DFT results

According to r²SCAN, ScCu5S4 (space group Immm) has a calculated energy gap of 0.64 eV.
According to r²SCAN, Ga2Ag (space group I4/mcm) has a calculated energy gap of 0.00 eV.
According to HSE06, SnRh4Sr2Ge3 (space group P-4m2) has a calculated energy gap of 0.00 eV.
According to HSE06, Cs2Pb2Te2Se (space group C2/m) has a calculated energy gap of 1.01 eV.
Experiment gives Ag2Pd3S (phase not stated) a band gap of 0 eV (a metal, no gap). At the HSE06 level, β-Mn-type Ag2Pd3S shows a calculated energy gap of 0.00 eV.
When Si3N4 (Fd-3m) is measured, the band gap is 4.8 eV (cubic spinel, powder, soft X-ray absorption and emission spectroscopy). At the GW (G0W0@r2SCAN) level, γ-trisilicon tetranitride shows a calculated energy gap of 5.45 eV.
At the HSE06 level, Pt3CaO4 (space group Pm-3n) shows a calculated energy gap of 0.00 eV.
At the r²SCAN level, Ca3Si4P6 (space group P21/m) shows a calculated energy gap of 0.56 eV.
According to HSE06, PtHf2Ge2 (space group C2/m) has a calculated energy gap of 0.00 eV.
According to HSE06, CdBa2S2I2 (space group I4/mmm) has a calculated energy gap of 0.96 eV.
At the HSE06 level, Tl3AsSe4 (space group Pnma) shows a calculated energy gap of 1.33 eV.
At the HSE06 level, Ni4Cu3LaO12 (space group Im-3) shows a calculated energy gap of 0.00 eV.
According to r²SCAN, Mn2CrSbN (space group P4/mmm) has a calculated energy gap of 0.00 eV.
According to HSE06, Ba2SrAs2O8 (space group R-3m) has a calculated energy gap of 6.26 eV.
According to HSE06, VEuNaO4 (space group Cmcm) has a calculated energy gap of 1.06 eV.
According to HSE06, AuGdBaTe3 (space group Cmcm) has a calculated energy gap of 1.15 eV.